DFT results

At the PET-OMat (a learned potential that was trained on PBE), at its own relaxed structure and not DFT's level, Na₂O₂ (space group P-62m) shows an atomic volume of 12.8 Å3/atom. Measurements on it find a volume of 12.40 Å³/atom (diffraction).
According to LDA, Ni2NbAl (space group Fm-3m) has an atomic volume of 12.7 Å3/atom.
According to PBE+D3, C15 TmPt₂ has an atomic volume of 18.0 Å3/atom. As measured, TmPt2 (Fd-3m) has a volume of 17.97 Å³/atom (diffraction).
According to PBE0, Cu₂MnAl Heusler alloy (space group Fm-3m) has an atomic volume of 13.6 Å3/atom. Experiment gives Cu2MnAl (Fm-3m) a volume of 13.17 Å³/atom (diffraction).
According to HSE06, LiBO₂ (space group P2₁/c) has an atomic volume of 9.6 Å3/atom. In experiments on LiBO2 (P21/c), the volume is 9.26 Å³/atom (diffraction).
At the BEEF-vdW level, cotunnite (PbCl₂) (space group Pnma) shows an atomic volume of 29.1 Å3/atom. In experiments on it, the volume is 25.91 Å³/atom (diffraction).
According to LDA, Tl (space group P63/mmc) has an atomic volume of 27.2 Å3/atom. In experiments on Tl (P63/mmc), the volume is 28.57 Å³/atom (297 K, diffraction).
At the PBE+U level, AgVO₂(IO₃)₂ (space group Pccn) shows an atomic volume of 15.2 Å3/atom.
At the revPBE level, CsCl-type CoAl shows an atomic volume of 11.8 Å3/atom.
At the r2SCAN+rVV10 level, anatase TiO₂ shows an atomic volume of 11.3 Å3/atom. As measured, TiO2 (I41/amd) has a volume of 11.17 Å³/atom (diffraction).
According to optB86b-vdW, FeBr₂ (space group P-3m1) has an atomic volume of 24.1 Å3/atom. Measurements on it find a volume of 25.63 Å³/atom (293 K, diffraction).
At the HSE06 level, L12 Ni₃Al shows an atomic volume of 11.1 Å3/atom.
According to PBEsol, sulvanite Cu₃VS₄ (space group P-43m) has an atomic volume of 18.9 Å3/atom. Experimentally, it has a volume of 19.59 Å³/atom (diffraction).
According to rev-vdW-DF2, SrBi₂Nb₂O₉ (space group Cmc2₁) has an atomic volume of 13.8 Å3/atom. As measured, it has a volume of 13.53 Å³/atom (diffraction).
According to B3LYP, chalcopyrite AgGaSe₂ (space group I-42d) has an atomic volume of 26.5 Å3/atom. As measured, AgGaSe2 (I-42d) has a volume of 24.26 Å³/atom (diffraction).
According to PET-MAD (a learned potential that was trained on r2SCAN), at its own relaxed structure and not DFT's, ScCu₂ (space group I4/mmm) has an atomic volume of 14.9 Å3/atom.
According to revPBE+D3, Mo₅Ge₃ (space group P6₃/mcm) has an atomic volume of 14.8 Å3/atom.
At the vdW-DF-cx level, Mo₂BC (space group Cmcm) shows an atomic volume of 10.3 Å3/atom.
According to PBEsol, hP12-WB₂ has an atomic volume of 9.1 Å3/atom. Measurements on it find a volume of 8.91 Å³/atom (diffraction).
According to revPBE, LiGaSe₂ (space group Pna2₁) has an atomic volume of 25.0 Å3/atom. Measurements on LiGaSe2 (Pna21) find a volume of 22.98 Å³/atom (diffraction).
At the r2SCAN level, orthorhombic BaI₂ (space group Pnma) shows an atomic volume of 43.2 Å3/atom. In the lab, it shows a volume of 42.18 Å³/atom (diffraction).
At the PBE0 level, La2Ti2O7 (space group P21) shows an atomic volume of 12.7 Å3/atom. Experiment gives La2Ti2O7 (P21) a volume of 12.65 Å³/atom (diffraction).
According to B3LYP, argyrodite (Ag₈GeS₆) (remark: it relaxed far from the starting structure) has an atomic volume of 22.5 Å3/atom. Experiment gives Ag8GeS6 (Pna21) a volume of 19.99 Å³/atom (diffraction).
At the HSE06+D3 level, La₅Si₃ (space group I4/mcm) shows an atomic volume of 26.2 Å3/atom. Measurements on it find a volume of 28.05 Å³/atom (diffraction).